Simulation summary

When Cr3Si (Pm-3n) is calculated with DFT-LDA (remark: without LO-TO splitting), the highest Γ-point phonon frequency is 436 cm⁻¹.
When palladium silicide (P63/mmc) is calculated with DFT-LDA, the cell volume per atom is 13.6 A^3/atom. Experiment gives Pd2Si (P-62m) a volume of 13.94 Å³/atom (diffraction).